Simulation summary

Formula  Symmetry  System  Theory  Electron band mass [m_e]  measured
RaSi$_{2}$O$_{5}$  C2/c, #15  -  r2SCAN, without spin-orbit coupling, over all directions  0.44  -
CuAu-ordered In$_{0.5}$Ga$_{0.5}$P  -  -  DFT-r2SCAN  0.12  In0.5Ga0.5P (alloy, F-43m): electron mass = 0.092 m_e (film, optically detected cyclotron resonance)
TaSbO$_{4}$  Pnna, #52  -  DFT-r2SCAN  1.50  -
Cs2NaSbBr6  Fm-3m  -  r2SCAN+rVV10, without spin-orbit coupling, over all directions  0.46  -
orthorhombic CaTiO$_{3}$  -  carriers: electrons  HSE06 with spin-orbit coupling where it matters, over all directions  0.88  -
orthorhombic SrSnO$_{3}$  Pnma, #62  -  r2SCAN, without spin-orbit coupling, over all directions  0.37  -
HfSn$_{2}$O$_{4}$  P4$_{2}$/mbc, #135  -  r2SCAN+rVV10, without spin-orbit coupling, over all directions  0.48  -
B3 MgTe  -  -  r2SCAN, without spin-orbit coupling, over all directions  0.21  -
Sr$_{2}$GaTaO$_{6}$  I4/m, #87  carriers: electrons  HSE06 without spin-orbit coupling, over all directions  1.40  -
YInO3  P63cm  -  r2SCAN+rVV10, without spin-orbit coupling, over all directions  0.41  -
chalcopyrite MgSnAs$_{2}$  -  carriers: electrons  HSE06 with spin-orbit coupling where it matters, over all directions  0.10  -
Ho$_{2}$Sn$_{2}$O$_{7}$ pyrochlore  -  -  r2SCAN, without spin-orbit coupling, over all directions  0.36  -
LiBC4N4  P-43m  -  DFT-r2SCAN  3.37  -
cubic In$_{2}$O$_{3}$  -  -  r2SCAN, without spin-orbit coupling, over all directions  0.21  electron mass = 0.3 m_e (crystalline)
Zr3GeO8  I-42m  -  DFT-r2SCAN  1.48  -
BiTa$_{2}$O$_{6}$F  Imma, #74  -  HSE06 with spin-orbit coupling where it matters, over all directions  0.83  -